Calculated properties

Task: estimate the PBEsol result for a nanosheet of CrGeTe₃.
Answer: electron affinity 4.69 eV

Task: estimate the MEAM (force field) result for Cu₃Ni [R-3m, no. 166].
Answer: volume 11.6 Å³ per atom

Q: What does r2SCAN give for the (100) surface plane of AsGa₃Sb₂ [I-4m2, no. 119] (6.3 Å thick film)?
A: The calculated smallest direct gap is 0.508 eV.

Q: What does PBEsol give for the (100) surface plane of BiInNi₂ [Pmn2₁, no. 31] (8.0 Å thick film)?
A: The work function is 4.26 eV.

Task: estimate the PBEsol result for a Zr-for-Sc substitution in ordered Sc₀.₅Al₀.₅N [R-3m, no. 166] (+2% (0001) biaxial strain ({111} of the parent cubic lattice), 1 out of 8 replaced) (remark: doubtful: it includes the strain energy of another functional's geometry).
Answer: substitution energy 0.19 eV

Task: estimate the LDA result for a Sb-for-Bi substitution in BiMn [P6₃/mmc, no. 194] (12.5% Sb-doped) (remark: doubtful).
Answer: density of states within about 0.4 eV of the Fermi level 0.936 states/eV per atom and spin polarisation near the Fermi level -32.52 %

Task: estimate the PBEsol result for the (110) surface plane of PdPtSi [F-43m, no. 216] (6.1 Å thick film).
Answer: work function 4.96 eV

Q: What does optB88-vdW give for As₃Ca [C2/m, no. 12]?
A: The formation energy is -0.59 eV per atom.

Q: What does PBE give for the (001) surface plane of CoCu₃ [C2/c, no. 15] (5.3 Å thick film)?
A: The work function is 4.39 eV.

Task: estimate the PBEsol result for As₃BGaIn₄P₃ [Cm, no. 8].
Answer: formation energy -0.12 eV per atom

Task: estimate the PBE result for the (10-11) surface plane of GeSb₂Te₄ [R-3m, no. 166] (3.7 Å thick film).
Answer: work function 4.79 eV

In experiments on MgZnO2 (alloy, P63mc), the band gap is 4.5 eV (film).
Q: What does PBEsol give for Al substituting for Zn in MgZnO2 [P3m1] (11.1% Al)?
A: The calculated widest gap near the Fermi level is 1.802 eV and the calculated gap between filled and empty levels is 0.000 eV.

Q: What does PBEsol give for La substituting for Ba in cubic BaF2 [Fm-3m] (1 in 8)?
A: The substitution energy is 1.31 eV.

Q: What does revPBE give for the (110) surface plane of elpasolite CoF₆NaRb₂ (6.1 Å thick film) (remark: doubtful: the cell isn't fully relaxed)?
A: The work function is 5.24 eV.

Q: What does PBE+D3(BJ) give for HfTaS2Se2 [P2/m]?
A: The density of states within about 0.2 eV of the Fermi level is 0.339 states/eV per atom.

Task: estimate the PBEsol result for ordered In₀.₅Ga₀.₂₅Al₀.₂₅Sb [P1, no. 1].
Answer: calculated band gap 0.00 eV

Q: What does AM05 give for a (001) surface slab of Mo₂Si₆W (t_film ≈ 10 Å, surface ∥ parent {100}_tet)?
A: The density of states within about 0.2 eV of the Fermi level is 0.495 states/eV per atom.

Task: estimate the PBE result for the (010) surface plane of ReTi [Cmmm, no. 65] (4.6 Å thick film).
Answer: surface energy 2.60 J/m²

Q: What does PBEsol give for a nanosheet of SSeW [R3m, no. 160] (2L) (remark: doubtful)?
A: The electron affinity is 4.64 eV.

Task: estimate the PBE+D3(BJ) result for a nanosheet of Mo₂S₂Se₄W [Cm, no. 8] (1-layer-thick film) (remark: doubtful).
Answer: electron effective mass 0.58 electron masses

Experiment gives BP (F-43m) a smallest direct gap of 4.25 eV (film, photo- and electroreflectance).
Q: What does HSE06 give for the (110) surface of zinc-blende BP [F-43m] (6.4 Å film)?
A: The calculated smallest direct gap is 2.281 eV.

In the lab, Mg2Ni (P6222) shows a formation enthalpy of -51.9 kJ/mol.
Q: What does PBE give for hexagonal Mg₂Ni (remark: doubtful: it includes the strain energy of another functional's geometry)?
A: The formation energy is -0.08 eV per atom.

Task: estimate the PBEsol result for O₁₂Si₃TiZr₂ [P2, no. 3].
Answer: density 2.937 g/cm³, mean distance to the nearest neighbour 1.690 Å, lattice constant a 5.561 Å, lattice constant b 5.742 Å, lattice constant c 9.088 Å and β of the conventional cell 99.35 °

Task: estimate the PBEsol result for the (11-20) surface plane of GaInMgO₄ [R3m, no. 160] (5.0 Å thick film).
Answer: electron affinity 4.19 eV

Task: estimate the PW91 result for cubic Laves phase MgZn₂ (remark: doubtful).
Answer: density of states within about 0.4 eV of the Fermi level 0.297 states/eV per atom

Q: What does LDA give for a nanosheet of HfTe₂ [P-3m1, no. 164] (5L)?
A: The density of states within about 0.2 eV of the Fermi level is 0.301 states/eV per atom.

Q: What does PBE give for the (110) surface plane of AlGaScTa [Pmm2, no. 25] (9.4 Å thick film)?
A: The calculated band gap is 0.00 eV.

Q: What does rVV10 give for ordered Ge₀.₅Si₀.₅CrTe₃ [R3, no. 146]?
A: The lattice constant a is 6.939 Å and the lattice constant c is 20.66 Å.

Q: What does PBE give for the (110) surface plane of zinc-blende Si₀.₅Ge₀.₅ (hydrogen-terminated film, 5.9 Å thick)?
A: The ionization energy is 4.79 eV.

Task: estimate the PBE result for the (11-20) surface plane of wurtzite InSb (4.7 Å thick film).
Answer: surface energy 0.28 J/m²

Task: estimate the PET-OMat-S (machine-learned potential) result for Al₅GaSb₆ [Cm, no. 8].
Answer: volume 30.2 Å³ per atom

Q: What does PBEsol give for the (010) surface of TaWGe2Si2 [Amm2] (4.6 Å film)?
A: The surface energy is 2.02 J/m².